Simulation summary

SG4 run on Ti3S5Te (P31m) (remark: doubtful: it includes the strain energy of another functional's geometry) finished: formation energy = -1.19 eV/atom
HSE run on Ca3BaSe4 (Cmmm), using the BaCa3S4 cell parameters finished: computed band gap = 2.54 eV
CHGNet 0.3.0 (machine-learned potential) run on IrLaBa2O6 (C2/m), (001) in-plane biaxial strain of +1% finished: volume = 16.3 Å³/atom
HSE run on cubic KCdF3 (Pm-3m), on the lattice of RbCdF3 finished: computed smallest direct gap = 6.718 eV, median energy of the optical transitions = 16.09 eV
HSE run on Hf3Ba4O10 (I4/mmm), -3% strain applied along the [001] axis finished: mean transverse strain = 0.681 %
r²SCAN run on Na2BrI (R-3m), ordered P2/m structure with 50% unlike-atom pairs finished: volume = 29.7 Å³/atom
PET-OMAD-S (machine-learned potential) run on Hg2Mg2S3Se (R3m) finished: elastic constant C44 = 11.87 GPa, Poisson's ratio (Hill average) = 0.381, longitudinal speed of sound in a polycrystal = 3.718 km/s, transverse speed of sound in a polycrystal = 1.630 km/s, elastic Debye temperature = 187.9 K
r²SCAN run on CdLi2GeSe3Te (Cm) finished: formation energy = -0.82 eV/atom
HLE17 run on Ge4Se3Te (Pm) finished: hole mass (harmonic mean over directions) = 0.523 m_e
BEEF-vdW run on AlZn3Ba4 (Pmm2) (remark: doubtful: it includes the strain energy of another functional's geometry) finished: formation energy = -0.19 eV/atom
r²SCAN run on Li2MoF6 (P312) finished: volume = 10.9 Å³/atom; vs measured: Li2MoF6 (P42/mnm): volume 11.21 Å³/atom (diffraction)
GGA-PBEsol run on orthorhombic-I HfO2 (Pbca), -1% uniaxial strain along [100] finished: volume = 10.8 Å³/atom; vs measured: unstrained HfO2 (Pbca): volume 11.04 Å³/atom (diffraction)
MACE-MPA-0 (machine-learned potential) run on AuBe5-type Ni5U finished: volume = 13.0 Å³/atom
PBEsol+DMFT run on Ba2CaRuSe6 (I4/m), -2.4% biaxial strain in the (001) plane finished: largest lasting moment of a d shell in the paramagnet = 0.071 μB, largest instantaneous moment of a d shell = 1.256 μB
HSE run on V5Se2S2 (C2/m) finished: computed band gap = 0.00 eV
GGA-PBEsol run on Fe6CoNi5 (P2/m), at 3 GPa finished: net magnetic moment = 1.63 μB/atom